Calculated properties

Ca₄Sr₉ (I4/m), no spin; DFT (PBE); volume: 50.2 Å³ per atom
Fe2O3 (C2); DFT (PBE); magnetic moment: 0.50 μB per atom; vs expt.: Fe2O3 (γ): saturation moment per atom 0.48 μB (0 K)
CoTlCl₃ (Pnma), element: Co; r2SCAN+U (U by linear response); band gap by r2SCAN with its own U alone: 4.22 eV
zavaritskite (BiOF) (P4/nmm); hybrid DFT (HSE06); calculated band gap: 4.55 eV; vs expt.: band gap 3.93 eV (powder, diffuse reflectance)
rock-salt LaTe; isotropic Eliashberg theory in PBEsol; superconducting temperature by isotropic Eliashberg theory: 0.2 K; vs expt.: superconducting temperature 1.48 K (NaCl type)
BiAuSeCl2 (Cmcm); r2SCAN+D3; calculated band gap: 1.66 eV
Zr₂PTe₂ (P-3m1); r2SCAN+rVV10; formation energy: -1.28 eV per atom
TlCsOF₂ (C2/m); hybrid DFT (HSE06); magnetic moment: 0.00 μB per atom
AuFeNa₂As₂ (P-4m2); hybrid DFT (HSE06); calculated least direct gap: 1.04 eV
IrVAs (Pnma); DFT (r2SCAN); calculated band gap: 0.33 eV
α-MgSO₄; an optimally tuned hybrid (PBE-based); calculated excess of the least direct gap over the band gap, by the optimally tuned hybrid: 0.05 eV; tuned share of exact exchange at short range: 37.9 %; spread of the Wannier function that it's tuned on: 1.50 Å²
NaAgC₂N₂ (C2/c); DFT (r2SCAN); formation energy: -0.01 eV per atom
K3P (P63/mmc); HSEsol; calculated least direct gap: 0.92 eV; density: 1.81 g/cm³; energy above competing phases: -10 meV/atom
tetragonal MoBaO₄; r2SCAN+rVV10; magnetic moment: 0.00 μB per atom
AuRbCl₂ (I4/mcm); hybrid DFT (HSE06); calculated least direct gap: 4.63 eV
Pd7Sb (Fm-3m); DFT (r2SCAN); magnetic moment: 0.00 μB per atom